Simulation summary

[DFT (r2SCAN)] (10-1)-oriented triclinic Re2TlKO8 surface in P1: surface formation energy = 0.16 J m⁻²
[r2SCAN+rVV10, from the Fermi surface] monoclinic Dy5Se6S in C2/m: ⟨ωp⟩ = 2.09 eV
[r2SCAN+rVV10] cubic PtPbS in P2_13, temperature: 300: phonon thermal conductivity κph in the direction where it is highest, from the Boltzmann equation with r2SCAN at 300 K = 9.85 W/(m·K), average LTC at 300 K excluding isotope scattering, from r2SCAN Boltzmann transport calculations = 9.96 W/(m·K), four-phonon scattering fraction for heat-carrying modes at 300 K from the Boltzmann transport equation with r2SCAN = 10.0 %, phonon MFP at 50% of cumulative κL at 300 K from the Boltzmann transport equation with r2SCAN = 118.2 nm, κph,a (300 K, r2SCAN BTE) = 9.85 W/(m·K), BTE-calculated b-direction phonon thermal conductivity κph at 300 K in r2SCAN = 9.85 W/(m·K)
[r2SCAN+U] trigonal Cu6Rb4O5 in P31m: formation energy from the elements = -1.00 eV atom⁻¹
[hybrid DFT (HSE06)] SnTa2O6 in R3m: calculated Eg (direct) = 3.84 eV, calculated band gap with SOC = 3.74 eV
[DFT (r2SCAN)] cubic Sn12In5Ba2 in Fd-3m: theoretical density = 5.43 g/cm³, energy relative to competing phases = 58 meV per atom, cohesive energy per atom = 3.07 eV atom⁻¹, density of states at the Fermi energy = 0.53 per eV per atom
[r2SCAN+U] RhTiSbO6 in P42nm: theoretical density = 6.21 g/cm³, energy relative to competing phases = 3 meV per atom
[DFT (r2SCAN)] monoclinic LaCI in C2/m: theoretical density = 5.20 g/cm³, cohesive energy per atom = 5.37 eV atom⁻¹, density of states at the Fermi energy = 0.32 per eV per atom
[anisotropic Eliashberg theory in r2SCAN] tetragonal CdCuNb8 in P4mm, spin-orbit: if heavy: anisotropic Eliashberg Tc with the r2SCAN functional (incl. SOC correction, if any) = 7.5 K
[r2SCAN with independent particles and HSE06's gap, where absorption reaches 1 per μm] AgThNTe in P4/nmm, gap: HSE06, wavelength: 795, thickness: 500: E(α = 1 μm⁻¹) = 2.09 eV
[r2SCAN, for the best-conducting or the mean polarisation] hexagonal Al2Zn3Sr in P6/mmm: first plasmon energy Ep (best-conducting or mean polarisation) = 12.58 eV
[B3LYP] orthorhombic Ti7AlNaO16 in Pmm2: mean atomic volume = 13.8 Å³/atom
[DFT (r2SCAN)] monoclinic PdCaO2 in C2/m: K0 = 128 GPa
[DFT (r2SCAN)] rhombohedral Sn4Sb in R-3m: r2SCAN square-wire resistivity ρ (w = 8 nm, T = 300 K) = 32.1 micro-ohm cm
[DFT (r2SCAN)] monoclinic Cu2YCa2Si2S in P2_1/m: intrinsic (phonon-limited) resistivity along the easy transport direction at 300 K = 31.24 micro-ohm cm
[perturbation theory (r2SCAN)] hexagonal CeOBr2 in P6_3/mmc: high-frequency dielectric constant used as input to AMSET = 7.0
[Boltzmann equation in r2SCAN] monoclinic Sn4AlInNa2 in P2_1, temperature: 300: orientation-averaged phonon thermal conductivity at 300 K from r²SCAN Boltzmann transport calculations = 1.02 W/(m·K), r2SCAN BTE phonon thermal conductivity κph in the direction of poorest heat conduction at 300 K = 0.91 W/(m·K), κL anisotropy (max/min) at 300 K from the r²SCAN phonon BTE = 1.25, average frequency-normalised phonon linewidth at 300 K (Boltzmann transport, r2SCAN) = 3.25 %, relative coherence contribution to the lattice thermal conductivity at 300 K (BTE, r2SCAN) = 11.54 %
[r2SCAN+rVV10] trigonal WAl2SiON4 in P3m1, temperature: 300: four-phonon scattering fraction for heat-carrying modes at 300 K from the Boltzmann transport equation with r2SCAN = 1.6 %, phonon MFP at 50% of cumulative κL at 300 K from the Boltzmann transport equation with r2SCAN = 155.6 nm
[DFT (r2SCAN)] YSc2Zr2N5 in R-3m, (10-17) surface: workfunction = 1.99 eV
[DFT (r2SCAN)] CsHgSbTe3 in Pbca: formation energy from the elements = -0.53 eV atom⁻¹
[r2SCAN+U] monoclinic FeCa4O5 in C2/m (remark: the magnetic order is undecided): magnetic moment = 0.40 Bohr magnetons per atom
[DFT (PBEsol)] rock-salt ScS in Fm-3m: mean atomic volume = 17.0 Å³/atom; vs expt.: volume = 17.23 Å³/atom (diffraction)
[r2SCAN+U+rVV10] KCoO2 in P21/c: theoretical density = 3.39 g/cm³, energy relative to competing phases = 60 meV per atom; vs expt.: KCoO2 (tetragonal, P4/nmm): density = 3.65 g/cm³ (powder, directly measured, not X-ray density)
[r2SCAN+rVV10] tetragonal Sn2AlGe2 in I-4: K0 = 55 GPa